First-principles data

formula, space group, case, functional, remark, result, experiment
monoclinic YInAlN₃, P2₁, -, MACE-MPA-0 (machine-learned potential), -, cell volume per atom 14.6 Å3/atom, -
orthorhombic Fe₂CoPtNi₄, Pmmm, strained +1.5% in shear between [100] and [010], LAK, -, magnetic moment 1.42 μB per atom, -
rhombohedral ZrSiO₄, R3̄m, -, MACE-MPA-0 (machine-learned potential), -, cell volume per atom 23.2 Å3/atom, ZrSiO4 (I41/amd): volume 10.91 Å³/atom (diffraction)
trigonal ordered In₀.₂₅Ga₀.₇₅S, P3m1, -, PBE+D3(BJ), -, formation energy -0.67 eV per atom, -
monoclinic ordered SnS₁.₅Se₀.₅, Pm, -, PBE+D3(BJ), doubtful, m_h* (harmonic average over directions) 0.734 m_e, -
trigonal Si₃Ge₂Sn, P3m1, -1% strain applied along the [11̄00] axis, PET-MAD-S 1.6 (machine-learned potential), -, cell volume per atom 23.1 Å3/atom, -
monoclinic Sr₂RuNbO₆, C2/m, under biaxial strain of -0.8% in the (001) plane, GGA-PBEsol, -, maximum first-shell Sr–neighbour separation r_max 3.062 angstrom; out-of-plane strain ε_⊥ for the (001) orientation 0.844 %, -
hexagonal Na₈InHg₃Pb₄, P6̄m2, -, GGA-PBE, -, lattice parameter a 5.253 angstrom; c-axis length 20.39 angstrom; D_calc 5.892 g/cc; average distance from each atom to its closest neighbor 3.207 angstrom; shortest Hg nearest-neighbour distance 3.033 angstrom; maximum first-shell Hg–neighbour separation r_max 3.692 angstrom, -
monoclinic MnCuB₈, C2/m, at 6 GPa, PET-OMat-S (machine-learned potential), -, cell volume per atom 7.6 Å3/atom, -
M-type YTaO₄, -, -, HSE06@PBE, -, "computed direct gap E_g,dir 6.045 eV", band gap 5.0 eV (transmittance)
rock-salt ZnSe, -, -, DFT-LDA, -, electronic density of states near the Fermi level (within about 0.2 eV) 0.343 states/eV per atom; average Fermi velocity 5.317 10⁵ m/s, -
cubic Ba₂ZrFeO₆, Fm3̄m, at 6 GPa, MACE-MPA-0 (machine-learned potential), -, cell volume per atom 13.6 Å3/atom, -
YNi2Si2, I4/mmm, -, DFT-LDA, -, computed E_g 0.00 eV, -
orthorhombic ZrTiTa₂Si₂, Amm2, -, DFT-LDA, -, formation energy -0.28 eV per atom, -
monoclinic RuPtCu₂Al₈, C2, -, SevenNet-l3i5 (machine-learned potential), -, minimum optical phonon frequency ω_min at the Γ point (imaginary modes negative) 62.59 cm^-1, -
hexagonal MgS, P6₃mc, under biaxial strain of +1.2% in the (0001) plane, DFT-LDA, -, cell volume per atom 22.2 Å3/atom, unstrained MgS (Fm-3m): volume 17.61 Å³/atom (diffraction)
B2 CsBr, -, at 4 GPa, PBE+D3(BJ), -, m_h* (harmonic average over directions) 0.870 m_e, -
trigonal Fe₃Co₂Mn, P3̄m1, "(0001) biaxial strain, ε_∥ = +1.5%, ε_⊥ = 0", revPBE, -, magnetic moment 2.19 μB per atom, -
Ti2Nb2VN5, I4mm, -1% biaxial strain in the (100) plane, BLYP, -, electronic density of states near the Fermi level (within about 0.2 eV) 0.569 states/eV per atom; half-trace of the in-plane stress tensor (compression negative) -4.393 GPa, -
NiTe, -, sheet, DFT-LDA, -, work function φ 4.65 eV, -
In2Ga3PAs4, R3m, at 6 GPa, HSE, -, computed E_g 1.29 eV, -
monoclinic MgGeO₂, Cm, -, rev-vdW-DF2, -, average distance from the Mg site to its 4 nearest neighbors 2.097 angstrom, -
cubic ZrN₂, Fm3̄m, at 6 GPa, PET-OMat-S (machine-learned potential), -, cell volume per atom 11.5 Å3/atom, -
orthorhombic LaHfNO₂, Pmma, at 3 GPa, GGA-PBEsol, -, cell volume per atom 13.6 Å3/atom, -